Formula & Space group & System & observed & Functional & Remark & Result \\
\hline
ordered GaP0.875As0.125 & Fmm2, No. 42 & substitutional Si on the Ga site (Si_Ga) (site 4 of 4), 1-in-24 replacement & - & HSE & - & calculated widest gap near the Fermi level 2.100 eV; calculated gap between filled and empty levels 0.000 eV \\
TlHSnF6 & P1, No. 1 & - & - & HSE & - & calculated widest gap near the Fermi level 5.801 eV; calculated gap between filled and empty levels 5.801 eV \\
YSc5N6 & P4/mmm, No. 123 & substitutional Pb on the Sc site (Pb_Sc) (site 2 of 3), 1-in-20 replacement & - & MS1 & - & calculated widest gap near the Fermi level 0.510 eV; calculated gap between filled and empty levels 0.000 eV \\
wurtzite InAs & - & substitutional Y on the In site (Y_In), 1-in-18 replacement & InAs (wurtzite, P63mc): band gap 0.44 eV (nanostructure, 300 K, polarized photocurrent spectroscopy) & CAM-B3LYP & - & calculated widest gap near the Fermi level 2.695 eV; calculated gap between filled and empty levels 2.695 eV \\
BeZn3S4 & P-43m, No. 215 & substitutional Al on the Zn site (Al_Zn), 1-in-12 replacement & - & GGA-PBEsol & - & calculated widest gap near the Fermi level 2.761 eV; calculated gap between filled and empty levels 0.000 eV \\
cubic CaSiO3 perovskite & - & substitutional Co on the Ca site (Co_Ca), Co doping level: 12.5% & - & DD-RSH-CAM & doubtful: the cell's symmetry or starting geometry may have kept it from a lower structure & calculated widest gap near the Fermi level 7.730 eV; calculated gap between filled and empty levels 7.730 eV; largest spin moment on one atom 2.902 μB \\
Sr2ZnO2I2 & C2/m, No. 12 & substitutional Sb on the Zn site (Sb_Zn), 1-in-6 replacement & - & HSE & - & calculated widest gap near the Fermi level 1.261 eV; calculated gap between filled and empty levels 1.261 eV; net spin moment of the cell 1 μB; largest spin moment on one atom 0.163 μB \\
durangite (NaAlAsO4F) & - & - & - & HSE & - & calculated widest gap near the Fermi level 5.918 eV; calculated gap between filled and empty levels 5.918 eV \\
K2ScTlI6 & R3, No. 146 & - & - & DD-PBE0 & - & calculated widest gap near the Fermi level 3.861 eV; calculated gap between filled and empty levels 3.861 eV \\
ordered Cd0.25Hg0.75S & Pmn2_1, No. 31 & substitutional Zn on the Cd site (Zn_Cd), 1-in-4 replacement & - & evGW@r2SCAN & - & calculated widest gap near the Fermi level 0.451 eV; calculated gap between filled and empty levels 0.451 eV \\
KIO3 & R3, No. 146 & neutral O-site vacancy (V_O) (site 3 of 4), periodic cell with 40 atoms & undoped KIO3 (P1): optical gap 4.02 eV (single crystal, 298 K, optical absorption edge) & HSE & - & calculated widest gap near the Fermi level 3.122 eV; calculated gap between filled and empty levels 3.122 eV \\
monoclinic Ga2S3 & Cc & Hf substituting for Ga (site 2 of 2), 1 in 12 & undoped Ga2S3 (monoclinic, Cc): band gap 3.05 eV (single crystal, 300 K, thermoreflectance) & WC & - & calculated widest gap near the Fermi level 1.404 eV; calculated gap between filled and empty levels 0.000 eV \\
YScInN3 & P2/m, No. 10 & substitutional P on the N site (P_N) (next to 3 In, 1 Sc and 2 Y), 1-in-12 replacement & - & TM & - & calculated widest gap near the Fermi level 1.077 eV; calculated gap between filled and empty levels 1.077 eV \\
Cu2CdSiS2Se2 & C2, No. 5 & - & - & r2SCAN+D3(BJ)-ATM & - & calculated widest gap near the Fermi level 1.071 eV; calculated gap between filled and empty levels 1.071 eV \\
LiSeAsS & Pm, No. 6 & neutral As-on-Se antisite (As_Se), periodic cell with 48 atoms & - & HSE & - & calculated widest gap near the Fermi level 0.459 eV; calculated gap between filled and empty levels 0.000 eV \\
ordered Sn0.5GeSi1.5N4 & R-3m, No. 166 & substitutional P on the N site (P_N) (next to 1 Ge and 3 Si), 1-in-16 replacement & - & evGW0@r2SCAN & - & calculated widest gap near the Fermi level 2.157 eV; calculated gap between filled and empty levels 2.157 eV \\
Ti2GeO6 & C2/c & Fe substituting for Ge, 1 in 4 & - & HSEsol & - & calculated widest gap near the Fermi level 2.757 eV; calculated gap between filled and empty levels 2.757 eV; net spin moment of the cell 4 μB; largest spin moment on one atom 3.101 μB \\
Ac2MnO2Se2 & P-1, No. 2 & - & - & RS-DDH & - & calculated widest gap near the Fermi level 2.886 eV; calculated gap between filled and empty levels 2.886 eV; largest spin moment on one atom 4.208 μB \\
2H-MoSe2 & P6_3/mmc, No. 194 & - & band gap 1.1 eV (layer-type) & rVV10 & - & calculated widest gap near the Fermi level 0.787 eV; calculated gap between filled and empty levels 0.787 eV \\
ordered KNaS0.5Se0.5 & P4mm, No. 99 & neutral Se-site vacancy (V_Se), periodic cell with 48 atoms & - & r²SCAN & - & calculated widest gap near the Fermi level 1.977 eV; calculated gap between filled and empty levels 1.190 eV \\
ordered GaP0.75Sb0.25 & I-42m, No. 121 & substitutional N on the P site (N_P) (site 2 of 2), 1-in-12 replacement & - & HSE & - & calculated widest gap near the Fermi level 1.413 eV; calculated gap between filled and empty levels 1.413 eV \\
Ga5AlN6 & Pm, No. 6 & - & - & r²SCAN & - & calculated widest gap near the Fermi level 2.508 eV; calculated gap between filled and empty levels 2.508 eV \\
ZnO2 & Pa-3, No. 205 & substitutional Mg on the Zn site (Mg_Zn), Mg doping level: 25% & ZnO2 (Pa-3): band gap 4.5 eV (nanostructure, optical measurement) & evGW@r2SCAN & - & calculated widest gap near the Fermi level 6.805 eV; calculated gap between filled and empty levels 6.805 eV \\
ordered Ge0.5Si0.5O2 & P222_1, No. 17 & neutral O-site vacancy (V_O) (next to 1 Ge and 1 Si), periodic cell with 24 atoms & - & r²SCAN & - & calculated widest gap near the Fermi level 5.054 eV; calculated gap between filled and empty levels 5.054 eV \\